Computed values

In the lab, C18Br6 (Fdd2) at ambient pressure shows a volume of 19.28 Å³/atom (150 K, diffraction). With r2SCAN+D3(BJ)-ATM, we obtain for C18Br6 (space group Fdd2) (at 4.5 GPa) a volume per atom of 16 Å3/atom.

With SevenNet-l3i5 (machine-learned potential), we obtain for MnW5 (space group #65) a ΔE_f of 0.1 eV atom⁻¹.

With DFT (r2SCAN), we obtain for Ni6CrTa (space group #25) a net magnetic moment μ of 0.0 μB per atom.

Calculations on SnLi3 (space group #225) with PET-MAD-S 1.6 (machine-learned potential) yield a compression modulus of 30 GPa.

With MS-B86bl, we obtain for C11b AlCr2 (space group #139) (-2% axial strain in the [100] direction) an electronic DOS in a window of about ±0.2 eV centered on the Fermi energy of 0.755 states/eV per atom and an average v_F of 3.114 10⁵ m/s.

Calculations on β-tin (space group #141) (-1.2% axial strain in the [001] direction) with DFT (r2SCAN) yield an electronic DOS in a window of about ±0.2 eV centered on the Fermi energy of 0.442 states/eV per atom, an average v_F of 13.42 10⁵ m/s, a strain energy of 0.881 meV/atom and a longitudinal stress in uniaxial tension (+) or compression (−) of -0.658 GPa.

In the lab, unstrained TiO2 (phase not stated) shows a band gap of 3.2 eV. With LDA+U, we obtain for ramsdellite TiO2 (space group Pnma) (+3% uniaxial strain along [010]) a calculated band gap of 2.9 eV.

With PET-OMat-S (machine-learned potential), we obtain for V2Hf3O10 (space group #166) a C44 of 172.8 GPa, a Poisson's ratio (Voigt–Reuss–Hill average) of 0.301, a longitudinal acoustic velocity (polycrystalline average) of 6.803 km s⁻¹, a S-wave velocity of the polycrystalline material of 3.629 km s⁻¹ and a Debye characteristic temperature from elastic data of 555.5 K.